DFT results

Within r2SCAN meta-GGA, the Hf-Hg compound HfHg (P4/nmm, no. 129) is found to have a volume of 21.4 Å³ per atom.
CaYPt2P2 (P-6m2) was studied in r2SCAN+rVV10, where its volume equals 19.3 Å³ per atom.
Within r2SCAN+rVV10, the sodium beryllium nitride NaBeN (P4/nmm, no. 129) is found to have a volume of 9.2 Å³ per atom.
Within rev-vdW-DF2, AsClSi (Pmn2_1, no. 31) is found to have a volume of 24.2 Å³ per atom.
LiS2Sb (Fdd2, no. 43) was studied in r2SCAN meta-GGA, where its volume equals 21.0 Å³ per atom.
Within r2SCAN meta-GGA, the technetium hydride Tc4H3 (Fd-3m, no. 227) is found to have a volume of 9.1 Å³ per atom.
PtI2 (Pnma) was studied in r2SCAN+D4, where its volume equals 35.9 Å³ per atom.
Within r2SCAN meta-GGA, AsAuSi (Pca2_1, no. 29) is found to have a volume of 23.1 Å³ per atom.
IKO3 (P2_12_12_1, no. 19) was studied in r2SCAN meta-GGA, where its volume equals 17.9 Å³ per atom. In experiments on IKO3 (P1), the volume is 17.76 Å³/atom (diffraction).
Föppl-structure Li2O2 was studied in HSE06 hybrid DFT, where its volume equals 8.0 Å³ per atom. In the lab, it shows a volume of 8.37 Å³/atom (diffraction).
Within r2SCAN meta-GGA, the Ru-Be compound RuBe2 (I4/mmm, no. 139) is found to have a volume of 10.0 Å³ per atom.
the potassium copper arsenide K3Cu3As2 (R-3m, no. 166) was studied in r2SCAN meta-GGA, where its volume equals 24.4 Å³ per atom.